Calculated properties

r2SCAN run on CaNiMn4N4 (calcium nickel manganese nitride) (P2_1/m) finished: shear modulus = 51 GPa, Young's modulus = 134 GPa
r2SCAN run on Hg3IrO6 (mercury iridium oxide) (R-3c) finished: shear modulus = 19 GPa, Young's modulus = 49 GPa
r²SCAN+rVV10 run on BiZn2Mn2GaTe4 (Pmn2_1) finished: shear modulus = 18 GPa, Young's modulus = 49 GPa
PBEsol run on intermetallic La2CuIn (Fm-3m) finished: shear modulus = 11 GPa, Young's modulus = 32 GPa
r²SCAN+U run on CoCrMoO4 (Imma) finished: shear modulus = 62 GPa, Young's modulus = 168 GPa
r2SCAN run on BiZr2O2 (bismuth zirconium oxide) (I4/mmm) finished: shear modulus = 72 GPa, Young's modulus = 185 GPa
r2SCAN run on Na2CoFeO6 (sodium cobalt iron oxide) (C2/m) finished: shear modulus = 69 GPa, Young's modulus = 174 GPa
r2SCAN run on MnTlAs (P4/nmm) finished: shear modulus = 9 GPa, Young's modulus = 25 GPa
r2SCAN run on LuYMgSnO6 (Pc) finished: shear modulus = 81 GPa, Young's modulus = 209 GPa
PBEsol run on intermetallic VFe (I4/mcm) finished: shear modulus = 52 GPa, Young's modulus = 145 GPa; vs experiment: VFe (Pm-3m): shear modulus = 65.6 GPa (ultrasonic pulse-echo)
r2SCAN run on SrAg2As2O7 (C2) finished: shear modulus = 17 GPa, Young's modulus = 47 GPa
r2SCAN run on intermetallic Fe5Pt2 (C2/m) finished: shear modulus = 80 GPa, Young's modulus = 211 GPa
r²SCAN+U run on BiV2O5 (bismuth vanadium oxide) (P2_1/c) finished: shear modulus = 64 GPa, Young's modulus = 167 GPa
r2SCAN run on Zr3N (zirconium nitride) (P-31m) finished: shear modulus = 78 GPa, Young's modulus = 194 GPa
r2SCAN run on YV4O8 (yttrium vanadium oxide) (P2_1/c) finished: shear modulus = 85 GPa, Young's modulus = 223 GPa
r2SCAN run on TiWC2 (R-3m) finished: shear modulus = 230 GPa, Young's modulus = 557 GPa